Simulation summary

C20H14S2 (space group P21/c, #14) was studied in HSE06+D3, where its computed electronic band gap equals 1.85 eV.

Within HSE06, HfZrCo2Pd2Zn2 (space group P-4m2, #115) is found to have a computed electronic band gap of 0.00 eV.

KMgBiI6 (space group P312) (at 3 GPa) was studied in SCAN0, where its computed electronic band gap equals 4.16 eV.

Within HSE06@PBE, LaHfNO2 (space group Pmma, #51) (5 GPa) is found to have a computed electronic band gap of 2.51 eV. In the lab, LaHfNO2 (Pnma) at ambient pressure shows a band gap of 3.35 eV.

Within SG4, MgZn3SeTe3 (space group R3m, #160) is found to have a computed electronic band gap of 1.36 eV.

manganese cobalt silicide (Mn5CoSi6) (space group Immm, #71) was studied in BEEF-vdW (remark: not the ground state), where its computed electronic band gap equals 0.00 eV.

Within HSE06+D3(BJ), Ga2SnSi3O11 (space group P1, #1) is found to have a computed electronic band gap of 4.25 eV.

Cd4MgSTe4 (space group Cm, #8) was studied in r2SCANh, where its computed electronic band gap equals 1.80 eV.

Within HSE06@PBE, HfZrO2Se2 (space group Pmm2, #25) (6 GPa) is found to have a computed electronic band gap of 1.78 eV.

Bi2O2Te (space group I4/mmm, #139) (under biaxial strain of +2.4% in the (100) plane) was studied in rVV10, where its computed electronic band gap equals 0.00 eV.

calcium aluminum antimonide (CaAl2Sb2) (space group R-3m, #166) was studied in HSE06, where its computed electronic band gap equals 0.33 eV.

lutetium indium copper telluride (LuInCu2Te4) (space group P2/m, #10) was studied in HSE06, where its computed electronic band gap equals 0.62 eV.

manganese nickel gallium nitride (Mn2NiGaN) (space group P4/mmm, #123) was studied in rSCAN, where its computed electronic band gap equals 0.00 eV.

Pt5InGe (space group P4/mmm) (+1.5% biaxial strain in the (001) plane, other dimensions held) was studied in HSE06, where its computed electronic band gap equals 0.00 eV.

lanthanum iridium silicide (LaIrSi2) (space group Cmcm, #63) was studied in HSE06, where its computed electronic band gap equals 0.00 eV. In the lab, it shows a band gap of 0 eV (oC16 (CeNiSi2 type), a metal, no gap).

Within optB86b-vdW, C18H16N4O2 (space group P-1, #2) (6 GPa) is found to have a computed electronic band gap of 1.39 eV.

Within rVV10, rutile SnO2 (space group P42/mnm) (+1.6% uniaxial strain along [110]) is found to have a computed electronic band gap of 0.33 eV. Experimentally, SnO2 (P42/mnm) has a band gap of 3.7 eV (n-type).

Within PBEsol+DMFT, Mg2Mn2S3Se (space group Cm, #8) (+3% strain along [001], no Poisson relaxation) is found to have a computed electronic band gap of 2.43 eV.

Mg5CuIn (space group P4/mmm) was studied in r²SCAN, where its computed electronic band gap equals 0.00 eV.

Within SCAN+rVV10, barium vanadium oxide (Ba3V2O8) (space group R-3m, #166) (under biaxial strain of -2% in the (0001) plane) is found to have a computed electronic band gap of 4.29 eV. As measured, unstrained Ba3V2O8 (R-3m) has an optical gap of 3.57 eV (powder, diffuse reflectance edge).

Within r²SCAN, CaBiSbB2O7 (space group R3, #146) is found to have a computed electronic band gap of 3.02 eV.

Within HSE06, Ir6CdAl5 (space group Cmmm) is found to have a computed electronic band gap of 0.00 eV.

Within HSE06, Mg3Zn3S5Se (space group P1, #1) (+2.4% strain along [100], no Poisson relaxation) is found to have a computed electronic band gap of 3.55 eV.

Within evGW@r2SCAN, Cd3S2Te (space group Cm) (+1.5% biaxial strain in the (001) plane) is found to have a computed electronic band gap of 1.60 eV.

calcium vanadium oxide (CaV2O6) (space group P-31m, #162) (in the unit cell of SrV2O6) was studied in HSE06, where its computed electronic band gap equals 3.09 eV.

ordered InSe0.5S0.5 (space group P-6m2, #187) (under biaxial strain of +2% in the (0001) plane) was studied in GW (G₀W₀@PBE), where its computed electronic band gap equals 0.76 eV.

Zr3Pd5 intermetallic (space group P4/mmm, #123) (in the unit cell of Ti3Pd5) was studied in r²SCAN, where its computed electronic band gap equals 0.00 eV.

Within GGA-PBEsol, a nanosheet of Hg3Ga3Se4Te2 is found to have a computed electronic band gap of 0.00 eV.

Ba2SrCu3In9 (space group Fmm2) was studied in HSE06, where its computed electronic band gap equals 0.00 eV.

Within GGA-PBEsol, Ca2Pt (space group R-3m) (on the lattice of Ba2Pt) is found to have a computed electronic band gap of 0.00 eV.

Within evGW@r2SCAN, C2H6Zn (space group P21/c) (at 2 GPa) is found to have a computed electronic band gap of 7.01 eV.

Within HSE06, RhNiSi3Ge (space group P2/m, #10) is found to have a computed electronic band gap of 0.00 eV.